DFT results

## TiPtSi2, (010) film, about 9 Å thick (on the ordered crystal's own axes), with Al for the outermost Si
PBEsol results
N(E) within ~0.2 eV of EF: 0.618 states/eV per atom

## Sn₂GeSi₃N₈ (Pm), C_N (site 6 of 8), C doping level: 12.5%
PBEsol+D3(BJ) results
calculated largest energy gap near the Fermi level: 0.684 eV
calculated HOMO-LUMO gap: 0.115 eV

## WMoS2Te2 (P3m1), Bi substituting for W, 1 in 4
rev-vdW-DF2 results
a-axis length: 3.414 Å
⟨dNN⟩ (dopant site, 6-fold coordination): 2.881 Å
volume change per atom: 4.175 %

## BaSi₂ (I4₁/amd)
optB88-vdW results
remark: doubtful: it includes the strain energy of another functional's geometry
formation energy from the elements: -0.35 eV atom⁻¹
expt.: BaSi2 (Pnma): formation enthalpy = -140 kJ/mol (powder, Knudsen effusion vapour pressures)

## K₂TaNbO₆ (Pm), neutral V_O (site 3 of 5), 30-atom supercell, elemental reference states
PBEsol results
remark: doubtful
defect formation enthalpy ΔHf: 5.33 eV

## GeSiN₂O(100) surface (P2₁), t_film = 9.6 Å
LDA results
conduction band minimum below the vacuum level: 4.27 eV

## zinc-blende ZnS (F-43m), (110) surface, 7.6 Å film
r2SCAN+rVV10 results
E_vac − E_VBM: 6.33 eV
expt.: ionisation energy = 7.5 eV ((110) face, photoemission)

## CuRu₃(111) surface (Pm3̄m), t_film = 6.5 Å
vdW-DF-cx results
N(E) within ~0.2 eV of EF: 1.575 states/eV per atom
spin polarization P close to the Fermi level: 3.33 %
max. atomic spin moment ms: 0.327 Bohr magnetons